Simulation summary

Within CHGNet 0.3.0 (machine-learned potential), LiRh2In (Fm-3m) (remark: without LO-TO splitting) is found to have a maximum zone-center phonon frequency (no LO-TO splitting) of 277 cm⁻¹.
Within HSE06, ZrRhPdAu (Pmmm) is found to have a density of states within about 0.2 eV of the Fermi energy of 0.127 states/eV per atom.
MgZn3S2Te2 (Amm2) was studied in HISS, where its conduction-band effective mass equals 0.21 m_e.
HgGa4Bi4Te (R3m) was studied in r²SCAN (remark: without LO-TO splitting), where its maximum zone-center phonon frequency (no LO-TO splitting) equals 196 cm⁻¹.
Hf2TiTe3H6 (Cm) was studied in HISS+SOC (remark: doubtful), where its calculated bandgap equals 0.6 eV.
VWCN (Pm) (lattice fixed to that of TaWCN) was studied in r²SCAN, where its calculated bandgap equals 0.0 eV.
CaNi3Al2 (P6/mmm) was studied in PET-OMat-S (machine-learned potential) (remark: without LO-TO splitting), where its maximum zone-center phonon frequency (no LO-TO splitting) equals 380 cm⁻¹.
Within SevenNet-0 (machine-learned potential), Ti3O (R-3c) is found to have an atomic volume of 14 Å^3/atom. In experiments on Ti3O (P-31c), the volume is 13.72 Å³/atom (diffraction).
Within r²SCAN+SOC, LuTiSn (P4/nmm) is found to have a density of states within about 0.2 eV of the Fermi energy of 0.773 states/eV per atom.
Within LDA, MgTiPdIn (F-43m) is found to have an enthalpy of formation of -0.4 eV per atom.
HfS2 (P63mc) was studied in vdW-DF3-opt2, where its calculated direct gap E_g,dir equals 1.829 eV.
ordered Mg0.75Hg0.25Se (P-43m) was studied in LMBJ, where its conduction-band effective mass equals 0.23 m_e.
Within HSE06, Zn2MgAl2 (I4/mmm) is found to have an atomic volume of 18 Å^3/atom.
ordered CuGa0.5Al1.5 (P-4m2) was studied in HSE06, where its density of states within about 0.2 eV of the Fermi energy equals 0.246 states/eV per atom.
TiMoGe2Si2 (Amm2) was studied in HSE06, where its lowest zone-centre optic mode frequency (negative when imaginary) equals 140.2 cm⁻¹.
Cd3Be3S5Te (P3m1) was studied in PBEsol+D3, where its density of states within about 0.4 eV of the Fermi energy equals 0.064 states/eV per atom.
Within HSEsol, Cu2ZnSnS4 (P-42m) (biaxially strained by -3.6% in the (001) plane, cell otherwise fixed) is found to have a calculated bandgap of 1.3 eV.
Within PBEsol, Ga3AlN2P2 (Amm2) is found to have an enthalpy of formation of -0.4 eV per atom.
Hf4CN (Cmmm) was studied in r²SCAN, where its lattice constant a equals 7.576 Å, its b lattice parameter equals 7.589 Å, its unit cell dimension c equals 3.300 Å, its D_calc equals 12.95 g/cm3 and its ⟨d_NN⟩ equals 2.246 Å.
HfTaZn (Fmmm) was studied in PBEsol, where its atomic volume equals 17 Å^3/atom.
Ba2MgIn3 (Cm) (at a pressure of 2 GPa) was studied in HSE06, where its density of states within about 0.2 eV of the Fermi energy equals 0.412 states/eV per atom.
Within HSE06, CdAlPS (R3m) is found to have a calculated direct gap E_g,dir of 2.812 eV.
Mg2SnSiN4 (I-42m) was studied in PBEsol, where its B_0 equals 158 GPa.
Within LDA, Li5GaO4 (P2/m) (remark: doubtful) is found to have a m_h* (harmonic average over directions) of 1.397 m_e.
Within PBEsol, Ge3N4 (P31c) (-1.2% uniaxial strain along [11-20]) is found to have a static dielectric constant ε_0 of 10. Measurements on Ge3N4 (phase not stated) find a static permittivity of 6.5 (film).
Within HSE06, Ca2LaNbO6 (R3) (biaxially strained by +1% in the (0001) plane) is found to have a calculated bandgap of 5.3 eV.
CaAl2O4 (Cmcm) was studied in PBEsol, where its m_h* (harmonic average over directions) equals 1.092 m_e, its shear modulus (VRH average) equals 117.3 GPa, its VRH Young's modulus equals 291.9 GPa, its Poisson's ratio (Hill) equals 0.244 and its longitudinal wave speed c_L in a polycrystal equals 9.367 km s⁻¹.
TiAs (P-6m2) (biaxially strained by -3% in the (0001) plane, cell otherwise fixed) was studied in PBEsol (remark: without LO-TO splitting), where its maximum zone-center phonon frequency (no LO-TO splitting) equals 320 cm⁻¹.
Within PET-MAD-S 1.6+D3(BJ) (machine-learned potential), CdGaAlSTeSe2 (P1) is found to have an aggregate shear-wave velocity V_S of 2.094 km s⁻¹ and a Debye temperature derived from elastic moduli of 233.0 K.
Within PBEsol, Hf2ZrMoSi2 (Fmm2) is found to have a bulk resistivity at room temperature of 40 μΩ-cm.
Tl3BiS4 (I4/mmm) was studied in PBEsol (remark: without LO-TO splitting), where its maximum zone-center phonon frequency (no LO-TO splitting) equals 207 cm⁻¹.
Within vdW-DF-cx, GaBNP (P3m1) (biaxially strained by -4.5% in the (10-10) plane) is found to have an atomic volume of 11 Å^3/atom.